Computed values

At the DFT-PBE level, A-type Lu2O3 (under uniaxial strain of -0.8% in the [0001] direction) shows an average transverse strain of 0.198 %. At the PET-MAD-S 1.6+D3(BJ) (machine-learned potential) level, In4Te2SeS (space group P3m1) (-0.75% biaxial strain in the (0001) plane) shows an E_strain of 0.856 meV per atom and an avg. in-plane stress (+ = tension) of -0.582 GPa. In the lab, NaNbO3 (perovskite, Pbcm) shows a band gap of 3.3 eV. At the DFT-PBE level, T1-phase NaNbO3 (space group Cmcm) shows a computed bandgap of 1.78 eV. As measured, unstrained ZnS (2H, P63mc) has a band gap of 3.91 eV (2 K, gap at Gamma). At the PBEsol+D3(BJ) level, wurtzite ZnS (space group P63mc) (-3.6% uniaxial strain along [11-20], other dimensions held) shows a computed bandgap of 2.56 eV. At the DFT-PBEsol level, tetragonal Ba2S3 (space group I4_1md) (under uniaxial strain of +4.5% in the [001] direction) (remark: without LO-TO splitting) shows a highest optical phonon frequency at Γ of 467 cm-1. When WS2 (R3m) at ambient pressure is measured, the volume is 17.74 Å³/atom (diffraction). At the PET-OMAD-S+D3(BJ) (machine-learned potential) level, 3R-WS2 (external pressure of 1 GPa) shows a V/N of 16.2 Å^3/atom. At the DFT-PBE level, tetragonal Pb2ZrSnO6 (space group P4/mmm) (remark: doubtful) shows a hole effective mass (harmonic mean over directions) of 1.633 m0. According to PET-OMat-S (machine-learned potential), zinc-blende GaP (under uniaxial strain of +1% in the [110] direction) has an E_strain of 0.764 meV per atom and a uniaxial stress (+ tensile, − compressive) of 1.197 GPa. According to DFT-PBE, tetragonal ordered Mg0.25Zn0.75O (space group I-42m) ((001) plane strained biaxially by +1.5%, remaining dimensions unchanged) (remark: doubtful) has a static k value of 9.6. At the PBE+D4 level, orthorhombic MgGaAlO4 (space group Imma) (-2.4% [100] uniaxial strain, lateral dimensions fixed) shows a conduction-band effective mass of 0.33 m0. According to mBJ, hexagonal NaZnCO3F (space group P-6m2) (external pressure of 6 GPa) has a computed Eg^dir of 6.311 eV. According to DFT (LDA), hexagonal Zr3C2 (space group P6_3/mmc) (external pressure of 8 GPa) has an average DOS within approximately ±0.2 eV of the Fermi level of 0.216 states/eV per atom. At the SevenNet-l3i5 (machine-learned potential) level, tetragonal TeMoO6 (space group P4mm) shows a V/N of 14.3 Å^3/atom. According to revPBE+D3(BJ), Hg2SSe (space group P-4m2) has a V/N of 27.5 Å^3/atom. At the PBE+D3(BJ) level, antiperovskite La3AlC ((001) in-plane biaxial strain of +3%) shows a V/N of 28.8 Å^3/atom. At the PET-OMAD-S (machine-learned potential) level, tetragonal Ag2HgSiTe4 (space group I-42m) shows an elastic constant C44 of 18.74 GPa, a Poisson's ratio (Voigt–Reuss–Hill average) of 0.357, a vL (polycrystal) of 3.148 km s⁻¹, a shear sound speed (polycrystalline) of 1.484 km s⁻¹ and a ΘD (elastic) of 158.6 K. At the PBE+D3(BJ) level, Ti2CS2 (space group I4/mmm) shows a B0 of 67 GPa. According to PBEsol+SOC, orthorhombic ordered Ge0.25Si0.75 (space group Pmn2_1) ((010) in-plane biaxial strain of -1.5%) has a computed bandgap of 0.17 eV. According to DFT-r2SCAN, hexagonal Mo2CrN3 (space group P-6m2) has an average DOS within approximately ±0.2 eV of the Fermi level of 0.646 states/eV per atom. According to DFT-PBEsol, monoclinic Ga6P2AsSb3 (space group Pm) ((001) in-plane biaxial strain of -2.4%) has an a-axis length of 6.952 Å, a cell length b of 4.014 Å, a unit-cell parameter c of 10.19 Å, a density of 5.373 g/cm^3, a ⟨dNN⟩ of 2.437 Å and a shortest bond length from P to its first coordination sphere of 2.357 Å. According to r2SCAN+rVV10, tetragonal InCuH2O2 (space group P-4m2) (external pressure of 6 GPa) (remark: doubtful) has an average DOS within approximately ±0.2 eV of the Fermi level of 0.075 states/eV per atom. At the Stillinger-Weber (force field) level, trigonal ordered Cd0.5Zn0.5Se (space group P3m1) shows a modulus of rigidity (Hill average) of 30.09 GPa, a polycrystalline Young's modulus (Hill) of 77.38 GPa, an elastic constant C11 of 112.2 GPa, an elastic constant C12 of 43.29 GPa, an elastic constant C13 of 34.60 GPa and an elastic constant C33 of 95.82 GPa. Measurements on unstrained Si3N4 (amorphous) find a band gap of 5.0 eV (298 K). At the HSE06@PBE level, β-Si3N4 ((0001) in-plane biaxial strain of +0.75%) shows a computed bandgap of 5.93 eV. At the r2SCAN+D3(BJ) level, trigonal WHfS3Se (space group P3m1) shows a formation energy per atom of -1.17 eV per atom. According to r2SCAN+D3(BJ), trigonal ZrSeS (space group P3m1) has a V/N of 24.4 Å^3/atom. At the mBJ level, tetragonal ordered Hf0.4Zr0.6O2 (space group I4/mmm) ((001) in-plane biaxial strain of +3.6%) shows a hole effective mass (harmonic mean over directions) of 0.762 m0. At the DFT (LDA) level, trigonal VWCN (space group P3m1) (fixed NbWCN cell) shows a computed bandgap of 0.00 eV. According to DFT-PBE, monoclinic LaY2AlO6 (space group Cm) has a formation energy per atom of -3.24 eV per atom. According to MACE-MPA-0 (machine-learned potential), hexagonal NdAuPb (space group P6_3mc) (remark: without LO-TO splitting) has a highest optical phonon frequency at Γ of 126 cm-1. According to WC, Ti2CrN3 (space group P-3m1) (+6.75% shear strain between [1-100] and [0001]) has an average DOS within approximately ±0.2 eV of the Fermi level of 0.470 states/eV per atom, a spin polarisation in the vicinity of the Fermi level of 14.81 % and a maximum local spin moment of 2.253 μB. According to DFT-PBE, NiRu (space group P4/mmm) has a density of 10.70 g/cm^3, a ⟨dNN⟩ of 2.597 Å, an a-axis length of 2.597 Å, a unit-cell parameter c of 3.675 Å and an average distance from the Ru site to its 12 nearest neighbors of 2.598 Å. According to DFT-r2SCAN, monoclinic IrCuAl (space group C2/m) (external pressure of 8 GPa) has a V/N of 12.7 Å^3/atom.